formula; space group; system; lab value; theory; remark; result
3R-GaSe; -; -; band gap 2.01 eV (295 K, photoluminescence peak); RS-DDH; -; "calculated widest gap near the Fermi level 1.803 eV; calculated gap between filled and empty levels 1.803 eV"
MgCd3Te4; Pmm2; Ga substituting for Cd (site 1 of 2), 1 in 12; -; DD-r2SCANH; -; "calculated widest gap near the Fermi level 1.336 eV; largest spin moment on one atom 0.174 μB"
SrCaTe₄; #125; neutral antisite Ca on the Te sublattice (Ca_Te), supercell of 24 atoms; -; r2SCAN0; -; "calculated widest gap near the Fermi level 1.788 eV; calculated gap between filled and empty levels 1.788 eV"
FeGa₃; #136; N replacing Ga (N_Ga) (3-fold site), 1 out of 24; -; PBEsol0; -; "calculated widest gap near the Fermi level 1.172 eV; calculated gap between filled and empty levels 1.172 eV"
Ca2ZrO4; Pbam; -; -; hybrid DFT (HSE06); -; "calculated widest gap near the Fermi level 5.514 eV; calculated gap between filled and empty levels 5.514 eV"
CuF₃; #182; neutral O in an interstitial position (Oᵢ), supercell of 24 atoms; -; DFT-PBEsol; doubtful; "calculated widest gap near the Fermi level 0.254 eV; calculated gap between filled and empty levels 0.254 eV"
AgCuHgSiSe4; I-4; Zn substituting for Hg, 1 in 4; -; DFT (r2SCAN); -; "calculated widest gap near the Fermi level 0.292 eV; calculated gap between filled and empty levels 0.292 eV"
chalcopyrite ZnSnAs₂; -; vanadium replacing Sn, 1 out of 8; undoped ZnSnAs2 (chalcopyrite, I-42d): band gap 0.73 eV (300 K); hybrid DFT (HSE06); doubtful; calculated widest gap near the Fermi level 0.535 eV